Compound & Symmetry & Case & measured & Functional & Remark & Volume [Å³/atom] \\
\hline
cubic BaSnO3 & - & +0.5% uniaxial strain along [001] & unstrained BaSnO3 (Pm-3m): volume 13.87 Å³/atom (diffraction) & r2SCAN meta-GGA & - & 14.2 \\
CdCu3S3Se & #38 & - & - & DFT (PBE) & - & 20.2 \\
SnGeGaSb3Te8 & Pm & +1.2% uniaxial strain along [010] & - & DFT-LDA & - & 28.8 \\
half-Heusler TiCoSb & #216 & +1.2% uniaxial strain along [110] & - & PET-MAD-S 1.6+D3(BJ) (machine-learned potential) & - & 16.4 \\
pilsenite (Bi4Te3) & #166 & +3% biaxial strain in the (0001) plane & unstrained Bi4Te3 (R-3m): volume 34.22 Å³/atom (diffraction) & GFN1-xTB (tight binding) & - & 31.9 \\
palmierite-type Sr3P2O8 & - & +1% uniaxial strain along [11-20] & unstrained Sr3P2O8 (R-3m): volume 12.69 Å³/atom (diffraction) & WC & - & 12.6 \\
Ti4NbN5 & C2/m & +0.75% biaxial strain in the (100) plane & - & PET-OMAD-S (machine-learned potential) & - & 9.6 \\
La5Sn3 & #193 & - & - & DFT (PBEsol) & - & 32.8 \\
PCl3 & #148 & at 1 GPa & - & PET-OMAD-S+D3(BJ) (machine-learned potential) & - & 24.2 \\
RhAl3 & #166 & - & - & r2SCAN meta-GGA & - & 15.0 \\
Fe6PtNi & #123 & -1% biaxial strain in the (001) plane & - & EAM (force field) & doubtful: it relaxed to a cell whose proportions differ from the given one's by over 8% & 11.5 \\
Sc3InN4 & #65 & - & - & PET-OMat-S+D3(BJ) (machine-learned potential) & - & 11.6 \\
B20 CoSi & #198 & - & - & DFT (PBE) & - & 10.9 \\
B2 PtAl & Pm-3m & +1.5% biaxial strain in the (001) plane & - & PET-OMAD-S (machine-learned potential) & - & 14.2 \\
cubic LiWO3 & #221 & - & - & PET-MAD-S 1.6 (machine-learned potential) & - & 11.5 \\
Cd2SSe & #123 & - & - & PBEsol+D3 & - & 20.9 \\
CdI2-type HfSe2 & - & - & - & PBE+D3(BJ) & - & 24.2 \\
AgZn2GaO4 & #10 & at 4 GPa & - & PET-OMat-S (machine-learned potential) & - & 11.5 \\
FePdCo2 & #139 & - & - & DFT (PBEsol) & - & 11.8 \\
FePtNi6 & #123 & +3% biaxial strain in the (001) plane & - & EAM (force field) & - & 11.3 \\
Ag3Sb & #221 & - & Ag3Sb (Pmm2): volume 18.93 Å³/atom (diffraction) & DFT (PBEsol) & - & 18.5 \\
rutile-type ZrO2 & - & +1% biaxial strain in the (001) plane & unstrained ZrO2 (P21/c): volume 11.88 Å³/atom (diffraction) & DFT (PBEsol) & - & 12.9 \\
Ba2IrO4 & I4/mmm & - & - & DFT (PBE) & - & 15.7 \\
TiSiO4 & #5 & +1% biaxial strain in the (001) plane & - & rigid-ion Morse (force field) & - & 20.3 \\
HgZnS2 & #186 & +1.5% uniaxial strain along [1-100] & - & r2SCAN meta-GGA & - & 22.8 \\
half-Heusler TiFeSb & - & - & - & DFT (PBEsol) & - & 16.9 \\
TiSe & #194 & - & volume 17.06 Å³/atom (diffraction) & MACE-MPA-0 (machine-learned potential) & - & 17.3 \\
MgBeO2 & #156 & +1.5% uniaxial strain along [1-100] & - & DFT (PBEsol) & - & 9.5 \\
EuTiGe2 & #65 & - & - & PBE+U & - & 22.1 \\
La2ScAlO6 & P4/mmm & at 4 GPa & - & r2SCAN meta-GGA & - & 11.9 \\
cubic SrHfO3 & #221 & - & - & PBE+U & - & 14.4 \\
Hg2SSe & Cm & - & - & Stillinger-Weber (force field) & - & 26.6 \\